Calculated properties

SbInSe$_2$Te, two-dimensional crystal, in-plane ε$_{xx}$ = ε$_{yy}$ = +1% | HSE06@PBE (remark: doubtful) | valence band maximum below the vacuum level: 5.5 eV
B20 PtAl [No. 198] | DFT-PBEsol | formation energy from the elements: -1.1 eV per atom; vs measured: formation enthalpy = -47.95 kcal/mol, or -1.04 eV/atom (298 K)
YBaCuFeO$_5$ [No. 99], -1.5% (001) biaxial strain | DFT-PBE | N(E) within ~0.2 eV of E$_F$: 0.194 states/eV per atom | maximum spin magnetic moment on a single atom: 3.286 μ_B | E$_{strained}$ − E$_{unstrained}$: 6.295 meV per atom
Sn2GeSiO8 [I-4] | rigid-ion Morse (force field) | lowest Γ-point phonon frequency excluding acoustic modes (imaginary reported as negative): 44.79 1/cm
SnPt$_2$S$_6$ [No. 162], -2% (0001) biaxial strain | PBE+D3(BJ) | E$_{strained}$ − E$_{unstrained}$: 9.524 meV per atom | ⟨σ$_∥$⟩ (tension positive): -3.776 GPa
Sc2InN3 [C2/m], C2/m order with 44% unlike pairs | DFT (LDA) | atomic volume: 11 Å3/atom
CoCu$_2$Ni [No. 65] | DFT-PBE | volumetric mass density: 8.879 g cm⁻³ | mean nearest-neighbour distance: 2.485 angstrom | a-axis length: 4.970 angstrom | lattice parameter b: 7.413 angstrom | c lattice constant: 2.485 angstrom | average nearest-neighbor distance at the 12-coordinate Cu site: 2.531 angstrom
Ga$_4$S$_3$Te$_3$ [No. 71], at 2 GPa | r²SCAN+rVV10 | theoretical band gap E$_g$: 0.0 eV
Ge$_2$SSe [No. 31] | rVV10 (remark: without LO-TO splitting) | ω$_{max}$(Γ): 285 1/cm
ScInGaN$_3$ [No. 156] | DFT-PBE | atomic volume: 12 Å3/atom
AgBiTa$_4$O$_{12}$ [No. 2] | HSE03 | theoretical band gap E$_g$: 3.7 eV
ZrTiS$_4$ [No. 164], +1.2% (0001) biaxial strain | PBE+D3(BJ) | (0001) out-of-plane strain: -0.451 %
GeSi$_2$N$_4$ [No. 6] | DFT-PBEsol | shortest N–neighbor distance in the first coordination shell: 1.722 angstrom | distance from N to its farthest first-shell neighbor: 1.836 angstrom
wurtzite AlN, at 3 GPa | DFT (LDA) | mean high-frequency relative permittivity: 4.518 | isotropically averaged refractive index n(λ → ∞): 2.126 | optical anisotropy Δn (n$_e$ − n$_o$): 0.051; vs measured: AlN (P63mc) at ambient pressure: electronic permittivity = 4.6, refractive index = 2.15 (infrared)
RbMgHBr$_2$ [No. 47] | DFT-PBEsol | a-axis length: 3.856 angstrom | lattice parameter b: 4.017 angstrom | c lattice constant: 7.728 angstrom | volumetric mass density: 3.754 g cm⁻³ | mean nearest-neighbour distance: 2.557 angstrom
AlBNAs [No. 187], +0.5% (0001) biaxial strain | SCAN (remark: doubtful) | reciprocal of the direction-averaged inverse hole effective mass: 0.967 m_0
YCo$_2$Pb$_2$ [No. 139] | DFT (r2SCAN) | total magnetic moment per atom: 0.5 μB per atom
Ga$_3$AlO$_6$ [No. 8], under uniaxial strain of +1.2% in the [100] direction | HSE06@PBE | theoretical band gap E$_g$: 4.4 eV; vs measured: Al0.5Ga1.5O3 (alloy, monoclinic beta, C2/m): band gap = 5.15 eV (film, XPS energy loss onset)
BiGaO$_3$ [No. 12], under uniaxial strain of -0.8% in the [001] direction | DFT-PBE | atomic volume: 14 Å3/atom
AuAg9InSb [Pm] | vdW-DF-cx | atomic volume: 18 Å3/atom
Mg$_2$HfSiO$_6$ [No. 9] | MACE-MPA-0 (machine-learned potential) | lowest Γ-point phonon frequency excluding acoustic modes (imaginary reported as negative): 110.6 1/cm
rhombohedral GeSe [No. 160], -1% (0001) biaxial strain | rSCAN (remark: doubtful: it relaxed to a cell whose proportions differ from the given one's by over 8%) | E$_{strained}$ − E$_{unstrained}$: 1.049 meV per atom | ⟨σ$_∥$⟩ (tension positive): -0.716 GPa
cinnabar (HgS) [P3121] | DFT-PBEsol | volumetric mass density: 8.420 g cm⁻³ | mean nearest-neighbour distance: 2.412 angstrom | c lattice constant: 9.417 angstrom; vs measured: density = 8.1 g/cm³ (cinnabar), a = 4.149, c = 9.495 Å (cinnabar, 298 K, X-ray diffraction)
Cd$_5$S$_3$Se$_2$ [No. 160], +1% (0001) biaxial strain | DFT (LDA) | reciprocal of the direction-averaged inverse hole effective mass: 0.176 m_0 | E$_{strained}$ − E$_{unstrained}$: 1.565 meV per atom | ⟨σ$_∥$⟩ (tension positive): 0.975 GPa